DFT results

LiCdAl3P4 (P-4m2) | r2SCAN+rVV10 | average volume per atom: 19.6 Å3/atom
ScGaNb2O8 (Cm) | DFT (r2SCAN) | average volume per atom: 13.1 Å3/atom
Hf3TiB4N2 (P-6m2) | DFT-PBEsol | crystal density: 10.87 g/cc | energy relative to competing phases: 43 meV/atom | Fermi-level density of states: 0.22 per eV per atom
WRh$_2$ (Pnma) | DFT (r2SCAN) | magnetic moment per atom: 0.00 μ_B/atom
Sn3RuS4 (P63mc) | DFT (r2SCAN) | magnetic moment per atom: 0.00 μ_B/atom
ZnAl2Te4 (Pc) | HSE06 with independent particles | ion-clamped IPA dielectric constant computed on HSE06 bands: 6.87 | HSE06 absorption coefficient at 193 nm: 153.84 per μm
HfGe (Pnma) | DFT (r2SCAN) | average volume per atom: 18.1 Å3/atom
SrMnSn (P4/nmm) | DFT (r2SCAN) | average volume per atom: 28.1 Å3/atom; vs measured: volume 28.01 Å³/atom (diffraction)